Calculated properties

Task: estimate the r²SCAN result for W<sub>10</sub>C<sub>9</sub> (#166).
Answer: volumetric mass density 15.86 g/cc, E<sub>compound</sub> − E<sub>competing</sub> phases 47 meV per atom, cohesive energy E<sub>c</sub> 7.92 eV per atom and DOS at the Fermi level 0.18 per eV per atom

Q: What does r²SCAN give for Nb<sub>2</sub>Bi (#139)?
A: The formation energy from the elements is 0.05 eV per atom.

Q: What does HSE06 give for MgCdTe2 (R3m)?
A: The theoretical direct gap E<sub>g</sub>^dir is 2.16 eV.

Task: estimate the r²SCAN result for LiAuC<sub>2</sub> (#187).
Answer: volumetric mass density 5.86 g/cc, E<sub>compound</sub> − E<sub>competing</sub> phases 449 meV per atom and cohesive energy E<sub>c</sub> 4.87 eV per atom

Experiment gives GeTeSe (α) a density of 5.6 g/cm³.
Task: estimate the r²SCAN result for GeTeSe (#24).
Answer: volumetric mass density 4.80 g/cc, E<sub>compound</sub> − E<sub>competing</sub> phases 14 meV per atom and cohesive energy E<sub>c</sub> 3.06 eV per atom

Q: What does r2SCAN+rVV10 give for Mn<sub>3</sub>CrO<sub>8</sub> (#164)?
A: The cell volume per atom is 9.2 Å³/atom.

Q: What does r²SCAN give for Ni<sub>5</sub>Al<sub>6</sub>Si<sub>4</sub> (#139)?
A: The cell volume per atom is 14.0 Å³/atom.

Task: estimate the r²SCAN result for double perovskite Sr<sub>2</sub>NiIrO<sub>6</sub> (#14).
Answer: energy separation between spin-up and spin-down conduction band minima 2.40 eV

Q: What does r²SCAN give for BaFe(CO<sub>3</sub>)<sub>2</sub> (#148)?
A: The volumetric mass density is 4.19 g/cc, the E<sub>compound</sub> − E<sub>competing</sub> phases is 29 meV per atom and the cohesive energy E<sub>c</sub> is 5.82 eV per atom.

Task: estimate the r²SCAN result for Cs<sub>2</sub>Co<sub>2</sub>O<sub>5</sub> (#167).
Answer: maximum local moment m<sub>max</sub> 2.64 μB, saturation magnetisation μ_0M_s 0.00 T and lowest energy among non-FM spin configurations, referenced to FM -577.2 meV per magnetic atom

Task: estimate the r²SCAN result for RhRuTcO<sub>6</sub> (#102).
Answer: shear modulus μ 93 GPa and elastic modulus 248 GPa

Experimentally, NaZnF3 (Pnma) has a volume of 11.72 Å³/atom (293 K, diffraction).
Q: What does r²SCAN give for NaZnF<sub>3</sub> (#146)?
A: The cell volume per atom is 11.9 Å³/atom.

Task: estimate the r2SCAN+U result for ZnCrO<sub>4</sub> (#82).
Answer: volumetric mass density 2.66 g/cc and E<sub>compound</sub> − E<sub>competing</sub> phases 62 meV per atom

Q: What does r²SCAN give for KTlAlF<sub>5</sub> (#38)?
A: The net spin moment is 0.00 μB per atom.

Task: estimate the PBEsol, quasi-harmonic to first order result for NaAgTe (#129).
Answer: PBEsol coefficient of linear thermal expansion (CLTE) at 300 K, averaged over the three axes 34.8 ppm/K, thermodynamic Gruneisen parameter γ<sub>th</sub> from PBEsol at T = 300 K 2.05 and (∂P/∂T)_V at 300 K from PBEsol 3.33 MPa/K

Task: estimate the r²SCAN result for Ti2Nb2As3 (I213).
Answer: formation energy from the elements -0.80 eV per atom

Q: What does r2SCAN+U give for LiFe<sub>4</sub>PdO<sub>8</sub> (#12)?
A: The volumetric mass density is 5.21 g/cc.

Task: estimate the r²SCAN result for Li<sub>2</sub>CdSiSe<sub>2</sub>S<sub>2</sub> (#31).
Answer: volumetric mass density 3.48 g/cc, E<sub>compound</sub> − E<sub>competing</sub> phases -4 meV per atom and cohesive energy E<sub>c</sub> 3.54 eV per atom

Task: estimate the r²SCAN result for Li<sub>6</sub>SiS<sub>4</sub>I<sub>2</sub> (#9).
Answer: volumetric mass density 2.59 g/cc, E<sub>compound</sub> − E<sub>competing</sub> phases 30 meV per atom and cohesive energy E<sub>c</sub> 3.52 eV per atom

Task: estimate the r2SCANh result for Cs<sub>2</sub>GeIF<sub>5</sub> (#3).
Answer: theoretical bandgap 3.85 eV

Q: What does r2SCAN+U give for Na<sub>7</sub>Fe<sub>3</sub>O<sub>10</sub> (#5) (remark: the magnetic order is undecided)?
A: The net spin moment is 0.00 μB per atom.

Task: estimate the r²SCAN result for Mg3OsH6 (Cc).
Answer: volumetric mass density 4.30 g/cc, E<sub>compound</sub> − E<sub>competing</sub> phases 29 meV per atom and cohesive energy E<sub>c</sub> 3.06 eV per atom

Task: estimate the r2SCAN+rVV10 result for CsLa<sub>2</sub>I<sub>4</sub>Br (#140) (non-spin-polarized).
Answer: volumetric mass density 5.43 g/cc and cohesive energy E<sub>c</sub> 3.82 eV per atom

Task: estimate the r2SCANh result for Sr3UO6 (P21/c).
Answer: theoretical bandgap 3.55 eV